{"compound": "CdCo2F6", "space_group": "No. 162", "method": "r2SCAN+U", "mean atomic volume [Å^3/atom]": 12.8}
{"compound": "NbPt7", "space_group": "No. 12", "method": "r²SCAN", "D(EF) [per eV per atom]": 0.70}
{"compound": "BaSr2Sb2", "space_group": "No. 164", "method": "r2SCAN+rVV10", "bulk modulus B [GPa]": 27}
{"compound": "Sr2CuWO6", "space_group": "No. 12", "method": "r2SCAN shifted to the HSE06 gap", "refractive index extrapolated to infinite wavelength": 2.08, "electronic contribution to the dielectric constant": 4.33, "real refractive index (589 nm)": 2.14, "optical anisotropy Δn in the long-wavelength limit": 0.135, "birefringence at 589 nm": 0.165, "Abbe number (νd)": 26}
{"compound": "Nb6PtGe", "space_group": "No. 200", "method": "r²SCAN", "Vzz at the Nb nucleus [×10²¹ V/m²]": -7.14, "niobium electric field gradient (EFG) asymmetry parameter": 0.85, "modulus of the niobium nuclear quadrupole coupling e²Qq/h [MHz]": 55.3, "highest Nb NQR frequency [MHz]": 8.65, "Vzz at the Pt nucleus [×10²¹ V/m²]": 0.00, "Vzz at the Ge nucleus [×10²¹ V/m²]": 0.00}
{"compound": "Ca3Pt4Si4", "space_group": "No. 71", "method": "r²SCAN", "Re εr at 633 nm wavelength": -8.3, "imaginary part of the dielectric function at 633 nm": 13}
{"compound": "RbCeBeSe3", "space_group": "P21/m", "method": "r2SCAN+rVV10", "Vzz at the Rb nucleus [×10²¹ V/m²]": -2.72, "rubidium electric field gradient (EFG) asymmetry parameter": 0.15, "modulus of the rubidium nuclear quadrupole coupling e²Qq/h [MHz]": 8.78, "highest Rb NQR frequency [MHz]": 4.41, "Vzz at the Be nucleus [×10²¹ V/m²]": -0.36, "beryllium electric field gradient (EFG) asymmetry parameter": 0.24}
{"compound": "Ni2PtCu3", "space_group": "R-3m", "method": "r²SCAN", "ΔEf [eV per atom]": -0.04}
{"compound": "ZrNi2Rh", "space_group": "No. 123", "method": "r²SCAN", "ρλ product along the least favorable axis [×10⁻¹⁶ Ω m²]": 15.3, "charge-current spin polarization Pj [%]": -18}
{"compound": "PrFeSi2", "space_group": "No. 63", "method": "r²SCAN", "ρλ product along the least favorable axis [×10⁻¹⁶ Ω m²]": 40.7}
{"compound": "BaGe3Se4", "space_group": "No. 6", "method": "r2SCAN+SOC", "spin splitting ΔEVB [meV]": 36, "coefficient α of the SOC-induced valence-band spin splitting [eV Å]": 0.48, "CB spin splitting [meV]": 9, "SOC-induced spin-splitting parameter α (conduction band) [eV Å]": 0.36}
{"compound": "Ba2SrMg", "space_group": "P4/mmm", "method": "r²SCAN", "mean atomic volume [Å^3/atom]": 52.6}
{"compound": "VMn2Ni9", "space_group": "P4/mmm", "method": "r²SCAN", "3d orbital population per V atom (occupied states)": 4.0, "occupied V 3d band center relative to the Fermi level [eV]": -2.75, "3d orbital population per Mn atom (occupied states)": 5.7, "occupied Mn 3d band center relative to the Fermi level [eV]": -2.65, "3d orbital population per Ni atom (occupied states)": 8.8, "occupied Ni 3d band center relative to the Fermi level [eV]": -2.26}
{"compound": "Cs3Na2CuF9", "space_group": "No. 164", "method": "r²SCAN", "D(EF) [per eV per atom]": 0.66}
{"compound": "Cu3Sn4", "space_group": "R-3m", "method": "r²SCAN", "abs. cross section per particle volume (small sphere in water, 400–700 nm) [μm²/μm³]": 10, "abs. cross section per particle volume (small sphere in water, 700–1350 nm) [μm²/μm³]": 2.3}
{"compound": "La2(HPO3)3·2H2O", "space_group": "No. 2", "method": "r2SCAN shifted to the HSE06 gap", "refractive index for 589 nm light polarised at an angle of 34° to the a-axis": 1.63, "principal refractive index at 589 nm approximately along b*": 1.64, "n(589 nm) at 56° from c": 1.66}
{"compound": "Cs2SrPa2O7", "space_group": "No. 139", "method": "r²SCAN", "bulk modulus divided by modulus of rigidity": 1.98, "compressional wave velocity [km s⁻¹]": 4.12, "speed of sound (transverse waves) [km s⁻¹]": 2.26, "Debye-averaged speed of sound [km s⁻¹]": 2.52, "Debye temp. [K]": 280, "κ_min [W m⁻¹ K⁻¹]": 0.67}
{"compound": "GaHCl2", "space_group": "No. 15", "method": "r2SCAN+rVV10", "mean atomic volume [Å^3/atom]": 21.7, "lab value": "volume 22.85 Å³/atom (143 K, diffraction)"}
{"compound": "Ag3ClF4", "space_group": "No. 9", "method": "r²SCAN", "electron band mass [mₑ]": 2.00}
{"compound": "Pd5TlP", "space_group": "No. 123", "method": "r²SCAN", "interband contribution to ε2 at 0.5 eV": 25, "interband contribution to ε2 at 0.75 eV": 50, "interband contribution to ε2 at 1 eV": 57, "interband contribution to ε2 at 1.25 eV": 43, "interband contribution to ε2 at 1.5 eV": 35, "interband contribution to ε2 at 2 eV": 23}
{"compound": "AlCr2VO6", "space_group": "No. 146", "method": "r2SCAN+U", "average spin moment ms per V site including the moments it induces [Bohr magnetons]": 2}
{"compound": "Sb4O7", "space_group": "No. 2", "method": "r²SCAN", "hole effective mass at 11° from [1−11] [mₑ]": 1.9, "hole effective mass at 13° from [11−1] [mₑ]": 2.7, "hole effective mass at 9° from [011] [mₑ]": 3.9}
{"compound": "Fe2Co", "space_group": "P-3m1", "method": "r²SCAN", "Co magnetic moment [Bohr magnetons]": 1.92}
{"compound": "Co8Pd", "space_group": "No. 139", "method": "r²SCAN", "modulus of rigidity (G) [GPa]": 96.4, "elastic modulus [GPa]": 249, "Poisson's ratio σ": 0.29, "density [g/cm³]": 9.38, "incompressibility K [GPa]": 199, "Ranganathan–Ostoja-Starzewski anisotropy index": 1.2}
{"compound": "Na2LiGaP2", "space_group": "Cmce", "method": "r²SCAN", "average Bader charge of Na [e]": 0.83, "average Bader charge of Li [e]": 0.86, "average Bader charge of Ga [e]": 0.70, "average Bader charge of P [e]": -1.61}
{"compound": "Sc3RhAl2", "space_group": "P4/mmm", "method": "r²SCAN", "C11 [GPa]": 123, "C12 [GPa]": 96.4, "C13 [GPa]": 80.1, "C33 [GPa]": 121, "C44 [GPa]": 70.7, "C66 [GPa]": 84.5}
{"compound": "LaMgCo", "space_group": "No. 63", "method": "r²SCAN", "La-5d N(EF) per eV per La atom": 0.48, "La-4f N(EF) per eV per La atom": 0.058, "Co-3d N(EF) per eV per Co atom": 0.29}
{"compound": "PbC4NH5S2", "space_group": "P-1", "method": "r2SCAN+SOC", "spin splitting ΔEVB [meV]": 0.00, "coefficient α of the SOC-induced valence-band spin splitting [eV Å]": 0.00, "CB spin splitting [meV]": 0.00, "SOC-induced spin-splitting parameter α (conduction band) [eV Å]": 0.00}
{"compound": "Pb3ZrTi2O9", "space_group": "No. 8", "method": "GW (G0W0@r2SCAN)", "theoretical energy band gap [eV]": 3.83}
{"compound": "Ni2(SeO3)(SeO4)", "space_group": "No. 8", "method": "r2SCAN+U+rVV10", "average Bader charge of Ni [e]": 1.40, "average Bader charge of Se [e]": 2.51, "average Bader charge of O [e]": -1.12}
{"compound": "FrLa2CuS4", "space_group": "No. 63", "method": "r2SCAN+SOC", "spin splitting ΔEVB [meV]": 0.00, "coefficient α of the SOC-induced valence-band spin splitting [eV Å]": 0.00, "CB spin splitting [meV]": 0.00, "SOC-induced spin-splitting parameter α (conduction band) [eV Å]": 0.00}
{"compound": "RbKHgF6", "space_group": "P3m1", "method": "r²SCAN", "modulus of the potassium nuclear quadrupole coupling e²Qq/h [MHz]": 1.11, "highest K NQR frequency [MHz]": 0.553}